{"compound": "MoReS₃Te", "space_group": "#156", "method": "PBE+D3(BJ)", "V/N [Å^3/atom]": 19.1}
{"compound": "SrPbBi₄O₈", "space_group": "#38", "method": "MACE-MPA-0 (machine-learned potential)", "formation energy from the elements [eV/atom]": -1.53}
{"compound": "Pb₂ZrNbO₆", "space_group": "#160", "method": "LAK", "remark": "doubtful: it includes the strain energy of another functional's geometry", "formation energy from the elements [eV/atom]": -2.52}
{"compound": "Mg5Zn3O8", "space_group": "R3m", "system": "-2.25% biaxial strain in the (0001) plane", "method": "PBEsol", "energy relative to the unstrained structure [meV per atom]": 11.46, "avg. in-plane stress (+ = tension) [GPa]": -8.896}
{"compound": "TaHfS₂Se₂", "space_group": "#187", "method": "rev-vdW-DF2", "V/N [Å^3/atom]": 21.9}
{"compound": "TiCrN2", "space_group": "Pmm2", "system": "on the lattice of TiWN2", "method": "SevenNet-l3i5 (machine-learned potential)", "softest optical mode frequency at q = 0 (negative if unstable) [cm-1]": -226.8}
{"compound": "GaB₃N₂P₂", "space_group": "#25", "method": "PBE+D3(BJ)", "remark": "doubtful", "mean clamped-ion dielectric constant": 10.98, "direction-averaged n(0)": 3.314}
{"compound": "KLaSn₂O₆", "space_group": "#38", "system": "at 4 GPa", "method": "PBE", "V/N [Å^3/atom]": 13.5}
{"compound": "cubic SrSnO₃", "method": "PBEsol", "V/N [Å^3/atom]": 13.3, "experimental value": "SrSnO3 (Pnma): volume 13.07 Å³/atom (diffraction)"}
{"compound": "GdInN₂", "space_group": "#166", "system": "+3% (0001) biaxial strain", "method": "PBE", "maximum atom-resolved spin moment [μB]": 6.753, "energy relative to the unstrained structure [meV per atom]": 23.97, "avg. in-plane stress (+ = tension) [GPa]": 8.760}
{"compound": "BiScO₃", "space_group": "#161", "system": "-1% (0001) biaxial strain", "method": "PBEsol", "average electron effective mass [m_0]": 0.74}
{"compound": "Ti₆VSiC₄", "space_group": "#187", "system": "biaxially strained by +3% in the (10-10) plane, cell otherwise fixed", "method": "PBEsol", "remark": "doubtful", "energy relative to the unstrained structure [meV per atom]": 25.91}
{"compound": "HgZnTe2", "space_group": "P63mc", "method": "PBE", "remark": "doubtful", "C44 [GPa]": 14.11, "polycrystalline Poisson's ratio ν (Hill average)": 0.327, "isotropic aggregate V_P [km s⁻¹]": 2.957, "polycrystalline transverse sound velocity [km s⁻¹]": 1.500, "θ_D^el [K]": 155.8}
{"compound": "Pd₂GeSi", "space_group": "#11", "method": "PBEsol", "V/N [Å^3/atom]": 15.2}
{"compound": "hexagonal GaN", "system": "at 4 GPa", "method": "GW (G₀W₀@PBE)", "calculated min. direct gap [eV]": 3.089, "experimental value": "GaN (2H, P63mc) at ambient pressure: band gap 3.4 eV"}
{"compound": "Au₂TiMoO₆", "space_group": "#123", "method": "PBE", "formation energy from the elements [eV/atom]": -1.26}